compound & space group & system & measured & functional & remark & average volume per atom [Å3/atom] \\
\hline
BaSrCaPbSe4 & P-1 & P2/m order & - & DFT (PBEsol) & doubtful: it relaxed to a cell whose proportions differ from the given one's by over 8% & 29.8 \\
C22H24S2 & P-1 & at 3 GPa & C22H24S2 (P-1) at ambient pressure: volume 9.79 Å³/atom (300 K, diffraction) & r2SCAN+rVV10 & - & 7.8 \\
Fe7Pt2Co5 & P4/mmm, tetragonal & pressure: 12 GPa & - & DFT (PBEsol) & - & 11.1 \\
Ru6Al4SiGe & C2/m, monoclinic & +0.5% strain applied along the [100] axis & - & r2SCAN meta-GGA & - & 13.1 \\
MnC18N5H16O4 & P-1, triclinic & +3% strain applied along the [001] axis & unstrained MnC18N5H16O4 (P-1): volume 9.96 Å³/atom (296 K, diffraction) & r2SCAN+rVV10 & - & 9.6 \\
CrRu2MgZn & Pmmn, orthorhombic & biaxially strained by +1.5% in the (100) plane & - & DFT (PBEsol) & - & 14.1 \\
ditungsten boride (W2B) & I4/mcm, tetragonal & -2.25% strain applied along the [001] axis & unstrained W2B (I4/mcm): volume 12.26 Å³/atom (diffraction) & r2SCAN meta-GGA & - & 12.2 \\
titanium tritelluride (TiTe3) & P21/m, monoclinic & - & - & rev-vdW-DF2 & - & 26.9 \\
C10H4Br2N4S4 & P21/c & at 4 GPa & C10H4Br2N4S4 (P21/c) at ambient pressure: volume 15.41 Å³/atom (296 K, diffraction) & r2SCAN+D3(BJ) & - & 12.6 \\
Na2Zn2AsP & P-4m2, tetragonal & - & - & optB88-vdW & - & 20.0 \\
chalcostibite copper antimony disulfide & - & -1.2% strain applied along the [010] axis & unstrained CuSbS2 (Pnma): volume 20.69 Å³/atom (diffraction) & HSE06 hybrid DFT & - & 20.8 \\
Ti8CdCu3 & C2/m, monoclinic & - & - & r2SCAN meta-GGA & - & 16.0 \\